DFT results

In experiments on Al1.5Ga0.5O3 (alloy, R-3c), the band gap is 7.88 eV (film, XPS energy-loss onset). At the mBJ level, ordered Al1.5Ga0.5O3 [R3] shows a theoretical widest gap near the Fermi level of 6.384 eV and a theoretical gap between filled and empty levels of 6.384 eV.

At the DFT-PBEsol level, ordered BaHf0.5Zr0.5O3 [P4/mmm] shows a theoretical widest gap near the Fermi level of 3.217 eV and a theoretical gap between filled and empty levels of 3.217 eV.

Experiment gives MoSSe (P3m1) an optical gap of 1.68 eV (film, 1 layer, photoluminescence). At the hybrid DFT (HSE06) level, a Cl(Se) center in MoSSe [P-6m2] (1 in 8) shows a theoretical widest gap near the Fermi level of 0.718 eV, a theoretical gap between filled and empty levels of 0.000 eV, a net spin moment of the cell of 1 μB and a largest spin moment on one atom of 0.214 μB.

At the r²SCANh level, ordered Na0.25Li0.75H2N [I-4] shows a theoretical widest gap near the Fermi level of 3.986 eV and a theoretical gap between filled and empty levels of 3.986 eV.

According to DFT-PBE, a Li(i)⁰ center in SnGe3Si8 [P3m1] (36-atom cell) has a theoretical widest gap near the Fermi level of 0.254 eV and a theoretical gap between filled and empty levels of 0.000 eV.

According to r²SCAN+rVV10, ordered SnS0.5Se1.5 [P21/m] has a theoretical widest gap near the Fermi level of 1.003 eV and a theoretical gap between filled and empty levels of 1.003 eV.

At the HSE03 level, a sheet of Sb2Se2Te (under +1.5% of biaxial strain in its plane) shows a theoretical widest gap near the Fermi level of 0.845 eV and a theoretical gap between filled and empty levels of 0.845 eV.

According to DFT-PBE, a N(C) center (site 5 of 6) in GeSi5C6 [P3m1] (1 in 24) has a theoretical widest gap near the Fermi level of 1.084 eV and a theoretical gap between filled and empty levels of 0.000 eV.

At the LAK level, a V(S)⁰ center (next to 3 Hf) in a sheet of Hf2SnS6 (27-atom cell) shows a theoretical widest gap near the Fermi level of 1.784 eV and a theoretical gap between filled and empty levels of 0.000 eV.

According to HSEsol, N substituting for O (next to 3 Sc) in InScCdO4 [R3m] (1 in 16) has a theoretical widest gap near the Fermi level of 2.273 eV, a theoretical gap between filled and empty levels of 2.273 eV, a net spin moment of the cell of 1 μB and a largest spin moment on one atom of 0.630 μB.

Experimentally, undoped Si3N4 (amorphous) has a band gap of 5.0 eV (approximate value). At the hybrid DFT (HSE06) level, a neutral N vacancy in willemite-II Si3N4 [I-43d] (28-atom cell) shows a theoretical widest gap near the Fermi level of 2.349 eV, a theoretical gap between filled and empty levels of 0.000 eV, a net spin moment of the cell of 1 μB and a largest spin moment on one atom of 0.098 μB.

At the GFN1-xTB (tight binding) level, a neutral Li interstitial in SnSi7C8 [Pm] (32-atom cell) shows a theoretical widest gap near the Fermi level of 2.058 eV and a theoretical gap between filled and empty levels of 0.000 eV.